HSEsol run on HfSi₂GeO₈ (Cmm2, No. 35) finished: theoretical VBM–CBM gap = 4.54 eV
HSE12s+SOC run on vanadium boride (VB₂) (R-3m, No. 166) finished: theoretical VBM–CBM gap = 0.00 eV [lab value: VB2 (P6/mmm): band gap 0 eV (a metal, no gap)]
HSE06 hybrid DFT run on NaBeAs (P-6m2) finished: theoretical VBM–CBM gap = 1.05 eV
HSE06 hybrid DFT run on calcium lead telluride (CaPbTe₂) (Cmmm, No. 65) finished: theoretical VBM–CBM gap = 1.42 eV
evGW0@r2SCAN run on iridium arsenide (IrAs₂) (P2₁/c, No. 14), on the lattice of CoAs2 finished: theoretical VBM–CBM gap = 1.52 eV [lab value: unstrained IrAs2 (P21/c): optical gap 1.0 eV (300 K, direct, approximate)]
HSE06 hybrid DFT run on indium aluminum gallium selenide (In₂AlGaSe₆) (P1, No. 1) finished: theoretical VBM–CBM gap = 1.92 eV
PBEsol+D3(BJ)+SOC run on RbKSb2S4 (C2), +0.8% biaxial strain in the (001) plane finished: theoretical VBM–CBM gap = 1.63 eV
optB88-vdW run on MgHfSiO₅ (Cc, No. 9), at 8 GPa finished: theoretical VBM–CBM gap = 4.66 eV
HSE06 hybrid DFT run on YCoRuP2 (F222) finished: theoretical VBM–CBM gap = 0.00 eV
HSE06 hybrid DFT run on tetragonal WO3 (P4/ncc) finished: theoretical VBM–CBM gap = 2.03 eV [lab value: WO3 (phase not stated): band gap 2.7 eV (indirect, approximate)]
r2SCAN meta-GGA run on intermetallic BaCa₂Zn (P4/mmm, No. 123) finished: theoretical VBM–CBM gap = 0.00 eV
HSE12s run on intermetallic Hf₂AuNi (Amm2, No. 38) finished: theoretical VBM–CBM gap = 0.00 eV
revM06 run on CsPbBr3 (I4/mcm) finished: theoretical VBM–CBM gap = 4.10 eV
HSEsol run on Ir2ZnGe (Fm-3m), on the lattice of Ni2ZnGe finished: theoretical VBM–CBM gap = 0.00 eV
AM05 run on K₂GeClBr₃ (Immm, No. 71) finished: theoretical VBM–CBM gap = 1.13 eV
HSE06 hybrid DFT run on intermetallic Hf₂ZrIn₃ (Cmmm, No. 65) finished: theoretical VBM–CBM gap = 0.00 eV
HSE06 hybrid DFT run on sodium bismuth indium telluride (Na₂BiInTe₄) (P2/m, No. 10) finished: theoretical VBM–CBM gap = 0.60 eV
PBE0-1/3 run on potassium sodium magnesium hydride (KNa₂MgH₅) (Immm, No. 71) finished: theoretical VBM–CBM gap = 5.22 eV
AM05 run on manganese mercury telluride (Mn₃HgTe₄) (R3m, No. 160) (remark: not the ground state; doubtful: the gap is so narrow that the bands may be crossed or inverted) finished: theoretical VBM–CBM gap = 0.06 eV
DFT (PBEsol) run on lithium strontium arsenide (Li₄SrAs₂) (R-3m, No. 166), on the lattice of Li4SrP2 finished: theoretical VBM–CBM gap = 0.66 eV
r2SCAN meta-GGA run on mercury zinc telluride (Hg₃Zn₄Te₇) (I-4m2, No. 119) finished: theoretical VBM–CBM gap = 0.61 eV
HSE06 hybrid DFT run on Ti₂Nb₂CN₃ (P4mm, No. 99) finished: theoretical VBM–CBM gap = 0.00 eV
HISS+SOC run on MgBeZn2Se4 (P3m1) finished: theoretical VBM–CBM gap = 3.29 eV
PBEsol+SOC run on thallium cobalt fluoride (TlCoF₆) (R-3, No. 148) finished: theoretical VBM–CBM gap = 0.00 eV
HSEsol run on silver cadmium selenide (Ag₂CdSe₄) (I4₁/a, No. 88), at 6 GPa finished: theoretical VBM–CBM gap = 0.78 eV
DD-r2SCANH run on AlGa3O4 (C2) finished: theoretical VBM–CBM gap = 4.46 eV
rVV10+U run on intermetallic La₂NdYPd₄ (Cm, No. 8) finished: theoretical VBM–CBM gap = 0.00 eV
N12-SX run on cesium carbide (CsC₈) (P6/mmm, No. 191) finished: theoretical VBM–CBM gap = 0.00 eV [lab value: CsC8 (phase not stated): band gap 0 eV (a metal, no gap)]
B3LYP run on RbKSe (P42/mmc) finished: theoretical VBM–CBM gap = 3.04 eV
HSE06 hybrid DFT run on calcium silver germanide (CaAg₂Ge₂) (Fmmm, No. 69) finished: theoretical VBM–CBM gap = 0.00 eV
HSE06 hybrid DFT run on AlB3N4 (P-43m) finished: theoretical VBM–CBM gap = 5.04 eV
HSE06 hybrid DFT run on roquesite (CuInS₂), -3% biaxial strain in the (100) plane, other dimensions held finished: theoretical VBM–CBM gap = 1.41 eV [lab value: unstrained CuInS2 (chalcopyrite, I-42d): band gap 1.53 eV]